{"compound": "1T-CaI2", "method": "DFT (r2SCAN)", "volume [Å³ per atom]": 42.7}
{"compound": "Dy2Ge2O7", "space_group": "P21/c", "method": "DFT (r2SCAN)", "shear modulus [GPa]": 51, "Young's modulus [GPa]": 135}
{"compound": "NaPt3B", "space_group": "P6/mmm", "method": "DFT (r2SCAN)", "calculated band gap [eV]": 0.00}
{"compound": "LaB2C4", "space_group": "Cc", "method": "PBEsol, Reuss's bound at 300 K", "Reuss bulk modulus at 300 K by PBEsol [GPa]": 131.6}
{"compound": "ZnMoO4", "space_group": "I4_1md", "method": "DFT (r2SCAN)", "volume [Å³ per atom]": 11.1, "observed": "ZnMoO4 (P-1): volume 14.27 Å³/atom (diffraction)"}
{"compound": "Rb3AgPdO4", "space_group": "Cmcm", "method": "DFT (r2SCAN)", "volume [Å³ per atom]": 19.6}
{"compound": "TlBO3", "space_group": "R-3c", "system": "temperature: 300", "method": "Boltzmann equation in PET-MAD, on a structure that the potential relaxed and DFT didn't", "share of the lattice thermal conductivity that is tunnelling between modes at 300 K by the Boltzmann equation in a learned potential [%]": 4, "share of the heat-carrying phonons' scattering that is by four-phonon collisions at 300 K by the Boltzmann equation in a learned potential [%]": 8, "free path beyond which half of the heat is carried at 300 K by the Boltzmann equation in a learned potential [nm]": 22.3}
{"compound": "CuHgSI", "space_group": "Pna21", "method": "r²SCAN+rVV10", "hole mass in the heaviest direction [mₑ]": 3.05, "holes' distance to the next band at their edge [eV]": 0.08, "electrons' least distance to the next band, among the states near their edge [eV]": 0.89, "holes' least distance to the next band, among the states near their edge [eV]": 0.01}
{"compound": "YBr2", "space_group": "I4/mmm", "method": "r²SCAN+rVV10", "density [g/cm³]": 5.19, "energy above competing phases [meV/atom]": 126, "cohesive energy [eV/atom]": 4.25, "states at Fermi level [per eV per atom]": 0.28}
{"compound": "KTlGe", "space_group": "P4_2/mmc", "method": "r²SCAN+rVV10", "volume [Å³ per atom]": 32.8}
{"compound": "ThNCl", "space_group": "P4/nmm", "method": "hybrid DFT (HSE06)", "calculated band gap [eV]": 3.58, "observed": "band gap 3.79 eV (UV-vis diffuse reflectance)"}
{"compound": "Li3Pt3BeB", "space_group": "P-6", "method": "DFT (r2SCAN)", "volume [Å³ per atom]": 12.0}
{"compound": "SrPtP", "space_group": "P6_3/mmc", "method": "DFT (r2SCAN)", "formation energy [eV per atom]": -1.24}
{"compound": "KPb2", "space_group": "Fd-3m", "method": "DFT (r2SCAN)", "density [g/cm³]": 7.11, "energy above competing phases [meV/atom]": 30, "cohesive energy [eV/atom]": 2.42, "states at Fermi level [per eV per atom]": 0.48}
{"compound": "LiNbAl2", "space_group": "I4/mmm", "method": "DFT (r2SCAN)", "volume [Å³ per atom]": 16.1}
{"compound": "Pd3Al", "space_group": "Cmcm", "method": "DFT-PBEsol", "density [g/cm³]": 9.75, "states at Fermi level [per eV per atom]": 0.42}
{"compound": "CaBeB2O5", "space_group": "C2", "method": "r²SCAN+rVV10", "remark": "without LO-TO splitting", "highest zone-center phonon frequency [cm⁻¹]": 1423}
{"compound": "orthorhombic La2Ti2O7", "space_group": "Cmc2_1", "method": "DFT (r2SCAN)", "highest vibration at Γ, without the longitudinal shift [cm⁻¹]": 816, "strongest Raman line between 120 and 400 cm⁻¹ [cm⁻¹]": 226, "scattering efficiency of the strongest Raman line between 120 and 400 cm⁻¹ [10⁻⁹ per cm and steradian]": 360.2, "scattering efficiency of all the Raman lines between 120 and 400 cm⁻¹, longitudinal ones aside [10⁻⁹ per cm and steradian]": 1773.2, "share of the strongest Raman line between 120 and 400 cm⁻¹ in the spectrum's area [%]": 11}
{"compound": "TaNb2Ge", "space_group": "P4_2/mmc", "method": "isotropic Eliashberg theory in r²SCAN", "superconducting temperature by isotropic Eliashberg theory [K]": 17.7}
{"compound": "HfZr2Au", "space_group": "P4_2/mmc", "method": "DFT (r2SCAN)", "formation energy [eV per atom]": -0.35}
{"compound": "HgSCN", "space_group": "C2/m", "method": "derived from perturbation theory for the dielectric response (r²SCAN)", "birefringence within the layers": 0.874}
{"compound": "TlBa2BiS4", "space_group": "Cm", "method": "r²SCAN+rVV10", "volume [Å³ per atom]": 30.3}
{"compound": "YMgRh4", "space_group": "P6_3mc", "method": "DFT-PBEsol", "volume [Å³ per atom]": 16.4}
{"compound": "Sc2Mg3Cd3", "space_group": "P-4m2", "method": "DFT (r2SCAN)", "phonon-limited resistivity at 300 K along the best direction in r2SCAN [μΩ cm]": 11.73, "ratio of the highest to the lowest resistivity by direction in r2SCAN": 1.18, "phonon-limited resistivity at 77 K by Ziman's formula in r2SCAN [μΩ cm]": 2.24, "rise of the phonon-limited resistivity with temperature at 300 K in r2SCAN [% per K]": 0.358, "Drude lifetime of the electrons at 300 K [fs]": 19.4, "plasma energy in r2SCAN [eV]": 4.39}